First-principles data

Calculations on LaAu2Ag2 in I4/mmm with HISS yield a density of states within about 0.2 eV of the Fermi level of 0.317 states/eV per atom.

As measured, BaEr2NiO5 (Immm) has a volume of 13.44 Å³/atom (diffraction). Calculations on BaEr2NiO5 in Immm with SevenNet-0 (machine-learned potential) yield a volume of 14 Å³ per atom.

Calculations on a neutral H vacancy in Ca5P3H in P63/mcm (36-atom cell, from the pure elements) with HSE06 (remark: doubtful: it includes the strain energy of another functional's geometry) yield a defect formation energy of 1.2 eV.

With BEEF-vdW, we obtain for ScGa2AlO6(001) in C2/c (7.7 Å film) an electron affinity of 4.2 eV.

Calculations on neutral antisite vanadium on the P sublattice in V5B2P in I4/mcm (32-atom cell) with r²SCAN yield a mean outward shift of the defect site's first shell of neighbours of 0.017 Å and a largest shift of a host atom of 0.059 Å.

With PBEsol, we obtain for W substituting for Ta in TaMo2CrN2 in P4mm (1 in 4) a density of states within about 0.4 eV of the Fermi level of 0.520 states/eV per atom, a spin polarisation near the Fermi level of 24.04 %, a net spin moment of the cell of 6.529 μB and a largest spin moment on one atom of 1.742 μB.

Calculations on Y2LuScO6(11-20) in P-6m2 (5.4 Å film) with HSE06 yield a calculated band gap of 3.8 eV.

Calculations on PtGeSb(010) in P2_1/c (12.9 Å film) with r²SCAN yield a work function of 4.8 eV.

With TASK, we obtain for a sheet of WReSe3S a density of states within about 0.4 eV of the Fermi level of 0.387 states/eV per atom.

With HSE06, we obtain for Co substituting for Ag (next to 4 Ag, 5 Al and 4 Cu) in Ag3CuAl3 in I4mm (1 in 15) a substitution energy of 0.2 eV.

Calculations on UBiTe(101) in P4/nmm (7.8 Å film) with r²SCAN yield a net moment of 1.0 μB per atom.

Calculations on O substituting for S in Ag2HgGeS4 in I-42m (1 in 16) with LDA (remark: doubtful: it includes the strain energy of another functional's geometry) yield a substitution energy of -0.8 eV.